Computed values

- CuPdTe3 [C2/m]: r²SCAN+rVV10 net magnetic moment 0.00 μB/atom
- CuAl [P2_13], (100)-oriented surface: PBEsol surface energy 1.13 J/m2
- zirconyl nitrate [P-31c]: r²SCAN+rVV10 volume 11.8 Å³/atom
- Sr3BiO5 [Cc]: r²SCAN density 5.85 g/cm³, energy above competing phases 55 meV/atom, cohesive energy 4.82 eV/atom
- TaFe4Si [Cmc2_1], double counting: fixed, kelvin: 600: r²SCAN+DMFT at 600 K with a fixed double counting magnetic ions' share of the states at the poorer edge of the gap by DMFT, taken as 0 if there is no gap or a wide band sets it 0.00 %
- CaMg2As2 [P-3m1]: HSE06 volume 23.4 Å³/atom; vs experimental value: volume = 23.26 Å³/atom (diffraction)
- Ca2RuIn [P3m1]: r²SCAN net magnetic moment 0.00 μB/atom
- Zr2Nb6Fe11 [P-6m2], (10-13) surface: r²SCAN surface energy 2.62 J/m2